Simulation summary

When Ca3AlP3 [Pnma] is calculated with r²SCAN, the mean on site force constant (Ca) is 83 N/m, the mean on site force constant (Al) is 146 N/m and the mean on site force constant (P) is 117 N/m.
We ran r²SCAN on Y3CuGeS7 [P6_3, No. 173] and found that its rms displacement along one axis (S, 0 K) is 5.1 pm, its rms displacement along one axis (S, 300 K) is 8.9 pm, its rms displacement along one axis (Cu, 0 K) is 5.0 pm, its rms displacement along one axis (Cu, 300 K) is 11.0 pm, its rms displacement along one axis (Ge, 0 K) is 4.0 pm and its rms displacement along one axis (Ge, 300 K) is 8.1 pm.
When holes in the valence band of K4SiO4 (potassium orthosilicate) [P2_1/c, No. 14] is calculated with HSE06 + SOC (remark: The holes are so heavy that they may hop rather than move in bands, which the calculation assumes), the Seebeck coefficient at 300 K (doping 1e+18 per cm³) is 774 μV/K, the Seebeck coefficient at 300 K (doping 1e+19 per cm³) is 576 μV/K, the Seebeck coefficient at 300 K (doping 1e+20 per cm³) is 377 μV/K and the Seebeck coefficient at 300 K (doping 1e+21 per cm³) is 176 μV/K.
We ran r²SCAN on Tl3AsSe3 (thallium arsenic selenide) [R3m, No. 160] and found that its refractive indices for light polarised (across c) is 3.322 and its refractive indices for light polarised (along c) is 3.103. As measured, it has a refractive index of 3.419 (single crystal, at 2000 nm, in the basal plane, wavelength approximate) and a refractive index of 3.141 (at 5260 nm, along c).
We ran r²SCAN on Ce2AuP2O [P-1, No. 2] (at 300 K) and found that its lattice thermal conductivity (a) is 4.3 W/(m K), its lattice thermal conductivity (b) is 2.6 W/(m K) and its lattice thermal conductivity (c) is 2.0 W/(m K).
We ran r²SCAN on Mg6Sn2Si (magnesium tin silicide) [Immm, No. 71] (at 300 K) and found that its lattice thermal conductivity is 4.8 W/(m K), its isotopically pure lattice thermal conductivity is 5.0 W/(m K), its lattice thermal conductivity in 100 nm grains is 3.0 W/(m K), its lattice thermal diffusivity is 3.0 mm²/s, its isochoric heat capacity is 1.59 MJ/(m³ K) and its heat capacity weighted anharmonic linewidth percent of frequency is 1.4.
We ran r2SCAN+U on AlCrV2O6 [R3] and found that its isochoric specific heat at 298 K is 0.644 J/(g K).
When NiPdPt2O6 (nickel palladium platinum oxide) [Cmmm, No. 65] is calculated with r2SCAN+U, the nearest neighbours (Pd–O) is 1.96 Å, the nearest neighbours (Pt–O) is 2.00 Å and the nearest neighbours (Ni–O) is 2.14 Å.
When ZnMoO4 (zinc molybdate) [P2/c, No. 13] (at 600 K) is calculated with r²SCAN, the cubic forces at classical thermal displacements percent of harmonic is 21, the four phonon percent of heat carrying phonons scattering is 18 and the tunnelling percent of conductivity is 31.
When the Y 3d core level of YSc3In4 [Pmma] (reference: yttrium, in space group 194) is calculated with r²SCAN, the binding energy from the Fermi level is 155.79 eV, the binding energy shift is -0.01 eV, the initial state part of the shift is 0.03 eV and the screening part of the shift is -0.04 eV.
When columbite-type nickel niobate (at 600 K) is calculated with r2SCAN+U, the cubic forces at classical thermal displacements percent of harmonic is 20, the four phonon percent of heat carrying phonons scattering is 7 and the tunnelling percent of conductivity is 24.
We ran HSE06 + SOC on electrons in BaLa2O4 [Fd-3m] and found that its Seebeck coefficient at 900 K (doping 1e+18 per cm³) is -575 μV/K, its Seebeck coefficient at 900 K (doping 1e+19 per cm³) is -379 μV/K, its Seebeck coefficient at 900 K (doping 1e+20 per cm³) is -204 μV/K and its Seebeck coefficient at 900 K (doping 1e+21 per cm³) is -108 μV/K.
We ran r²SCAN on Pb2(SO4)F2 (lead fluoride sulfate) [C2/c, No. 15] and found that its electronic permittivity is 3.52, its ionic permittivity is 25.3, its refractive index is 1.88, its birefringence is 0.008, its reflectance below the gap is 0.093 and its electronic polarisability is 14.2 Å³ per formula unit. In experiments on it, the refractive index is 1.873 (grandreefite, single crystal, at 589 nm, middle principal value).
When ScInSe2 (scandium indium selenide) [R-3m, No. 166] is calculated with r2SCAN+rVV10, the energy of formation is -1.36 eV per atom.
We ran HSE06 + SOC on electrons in the conduction band of phenakite-type dilithium molybdate (remark: The electrons are so heavy that they may hop rather than move in bands, which the calculation assumes) and found that its Seebeck coefficient at 600 K (doping 1e+18 per cm³) is -844 μV/K, its Seebeck coefficient at 600 K (doping 1e+19 per cm³) is -646 μV/K, its Seebeck coefficient at 600 K (doping 1e+20 per cm³) is -448 μV/K and its Seebeck coefficient at 600 K (doping 1e+21 per cm³) is -252 μV/K.
We ran r2SCAN+U on Rh2O3(II)-type iron(III) oxide [Pbcn, No. 60] (at 600 K) and found that its cubic forces at classical thermal displacements percent of harmonic is 21, its four phonon percent of heat carrying phonons scattering is 8 and its tunnelling percent of conductivity is 22.